Simulation summary

AlCu (C2/m), (201) surface, outer planes as cut: Al/Al/AlCu/Cu3 at depths of 0.0/0.7/0.8/1.5 Å, axes: 12.1 × 4.1 × 6.9 Å
functional: rev-vdW-DF2
remark: not checked against measurements
workfunction: 4.6 eV

Al5W (P6322), (10-11) surface, outer planes as cut: Al/Al/Al/Al at depths of 0.0/0.3/0.6/0.9 Å, number 2 by rising energy of 2 such terminations, which differ deeper down
functional: RPBE//rev-vdW-DF2
remark: not checked against measurements
workfunction: 4.5 eV

cobalt disilicide (CoSi2), (110) surface, fluorite structure, unreconstructed, terrace ending in a whole Si-Co-Si layer, vicinal to (111), third lowest-energy edge termination in PBEsol at midway chemical potentials, whose least coordinated atom is Co with 4 neighbours, with 1 fewer Si atom per period than the crystal and its terraces would have
functional: RPBE on rescaled PBEsol geometries
remark: not checked against measurements
workfunction: 4.3 eV

pseudomorphic Co bilayer on the Cu(100) surface
functional: r²SCAN+rVV10
remark: the added element's arrangement is assumed
workfunction: 4.5 eV

silver (Ag) (Fm-3m), (7 7 -1) face, unreconstructed, vicinal to (110)
functional: RPBE on rescaled PBEsol geometries
remark: not checked against measurements
workfunction: 4.0 eV

palladium silicide (Pd2Si) (P-62m), (10-10) surface, outer planes as cut: Pd2Si/Pd/Si/Pd at depths of 0.0/1.5/1.9/2.2 Å
functional: rev-vdW-DF2
remark: not checked against measurements
workfunction: 4.9 eV
measured: Pd2Si (P-62m): work function 5.1 eV (approximate mid-value of reported values)

NbAl3 (I4/mmm), (211) surface, outer planes as cut: Al/Nb/Al/Al at depths of 0.0/0.4/0.8/1.3 Å, axes: 3.8 × 3.8 × 8.6 Å
functional: r²SCAN+rVV10//rev-vdW-DF2
remark: not checked against measurements
workfunction: 4.0 eV

zirconium disilicide (ZrSi2) (Cmcm), (021) surface, outer planes as cut: Si/Zr/Zr/Si at depths of 0.0/0.7/0.9/1.6 Å, axes: 3.7 × 14.8 × 3.7 Å
functional: optB88-vdW//rev-vdW-DF2
remark: not checked against measurements
workfunction: 4.1 eV
measured: ZrSi2 (Cmcm): work function 3.95 eV

Pt2Si (I4/mmm), (100) surface, axes: 4.0 × 4.0 × 6.0 Å
functional: optB88-vdW//rev-vdW-DF2
remark: not checked against measurements
workfunction: 5.4 eV
measured: Pt2Si (I4/mmm): work function 5.17 eV (photoemission in ultrahigh vacuum)

RhSi (Pnma), (011) surface, outer planes as cut: Si2/Rh2/Rh2/Si2 at depths of 0.0/0.7/1.0/1.7 Å, axes: 5.6 × 3.1 × 6.4 Å
functional: rev-vdW-DF2
remark: not checked against measurements
workfunction: 4.9 eV

ruthenium monosilicide (RuSi) (Pm-3m), (111) surface, 16.8 Å slab, relaxed in the 1×1 cell, cut between atomic planes 0.84 Å apart, with Ru outermost on one side and Si on the other
functional: r2SCAN
workfunction (on the side cut with Ru outermost): 4.4 eV
workfunction (on the side cut with Si outermost): 5.0 eV

titanium nitride (TiN) (Fm-3m), (335) surface, unreconstructed, vicinal to N-ended (111), lowest-energy edge termination in PBEsol at midway chemical potentials, whose least coordinated atom is N with 3 neighbours, with 0.33 fewer N atoms per period than the crystal and its terraces would have
functional: RPBE on rescaled PBEsol geometries
remark: not checked against measurements
workfunction: 5.5 eV
measured: TiN (Fm-3m): work function 3.74 eV